Calculated properties

PBE0 predicts that Sr2MgGe2O7 melilite has a formation energy of -2.49 eV/atom.
r²SCAN gives silver fluoride (AgF) (P63/mmc) a formation energy of -1.16 eV/atom. Experimentally, AgF (fluorargyrite) has a formation enthalpy of -48.9 kcal/mol, or -1.06 eV/atom (298 K).
r²SCAN predicts that sodium europium molybdate (NaEuMo2O8) (I-4m2) has a formation energy of -2.43 eV/atom.
r2SCAN+U predicts that Nd2CoMnO6 (P21/c) has a formation energy of -2.80 eV/atom.
r2SCAN+U gives Li2V(PO4)F2 (P1) a formation energy of -2.79 eV/atom.
PBE predicts that YAu (Pnma) has a formation energy of -0.90 eV/atom.
r²SCAN gives C15 TaCo2 (Fd-3m) a formation energy of -0.10 eV/atom.
r2SCAN+rVV10 predicts that Zr2PI2 (R-3m) has a formation energy of -1.34 eV/atom.
r2SCAN+U predicts that RbFeF4 (C2/c) has a formation energy of -2.83 eV/atom.
r2SCAN+rVV10 gives Pb2SnC12ClF5 (P1) (non-spin-polarized) a formation energy of -0.98 eV/atom.
r2SCAN+rVV10 predicts that CrGeO4 (I41md) has a formation energy of -2.05 eV/atom.
r²SCAN predicts that MgPdCuIn (F-43m) has a formation energy of -0.40 eV/atom.
vdW-DF-cx predicts that lead titanium oxide (Pb2TiO4) (Imm2) has a formation energy of -2.02 eV/atom.
r2SCAN+U gives Ni9O8F2 (C2/m) a formation energy of -1.33 eV/atom.
PBE gives alpha-CsCl (Pm-3m) a formation energy of -1.96 eV/atom. Experimentally, it has a formation enthalpy of -443.1 kJ/mol, or -2.296 eV/atom (298.15 K, evaluated thermochemical data).
r²SCAN predicts that MgAl7P7Te (Pmc21) has a formation energy of -0.73 eV/atom.
PBE predicts that lanthanum iridium silicide (LaIrSi2) (Cmcm) has a formation energy of -0.94 eV/atom.
r²SCAN gives lutetium rhodium carbide (LuRh3C) (Pm-3m) a formation energy of -0.58 eV/atom.
r²SCAN gives NiZrS2 (P3m1) a formation energy of -1.38 eV/atom.
HSE06 predicts that potassium cobalt oxide (K6Co4O11) (C2/m) has a formation energy of -1.26 eV/atom.
rev-vdW-DF2 predicts that silicon disulfide (SiS2) (Pa-3) has a formation energy of -0.24 eV/atom. When SiS2 (Ibam) is measured, the formation enthalpy is -0.8658 eV/atom (298 K).
LDA predicts that strontium iodide (SrI2) (C2/m) has a formation energy of -1.67 eV/atom. In the lab, SrI2 (SrI2 type) shows a formation enthalpy of -561 kJ/mol.
PBE gives Li7Si2B (R-3m) a formation energy of -0.11 eV/atom.
PBE gives lithium perrhenate (LiReO4) (F-43m) a formation energy of -1.93 eV/atom. Experiment gives LiReO4 (phase not stated) a formation enthalpy of -1060.4 kJ/mol, or -1.8317 eV/atom (298.15 K).
PBE gives rhenium beryllium boride (ReBeB) (Pnma) a formation energy of -0.33 eV/atom.
r²SCAN gives ZrV2Sn (Fm-3m) a formation energy of -0.37 eV/atom.
r²SCAN gives the Fe-Ni-Pd-Pt compound Fe2NiPd2Pt3 (Pmm2) a formation energy of -0.25 eV/atom.
optB86b-vdW predicts that GeAs4Te7 (P3m1) has a formation energy of 0.02 eV/atom.
r²SCAN predicts that CaFeGeO5 (C2/c) has a formation energy of -2.10 eV/atom.
r²SCAN gives the Fe-Ru-Ir compound FeRuIr (Amm2) a formation energy of -0.02 eV/atom.
r²SCAN gives LiRhTe4 (P21/c) a formation energy of -0.52 eV/atom.
r2SCAN+rVV10 gives tantalum pentabromide (TaBr5) (C2/m) a formation energy of -1.04 eV/atom. Experiment gives TaBr5 (phase not stated) a formation enthalpy of -143 kcal/mol (298 K).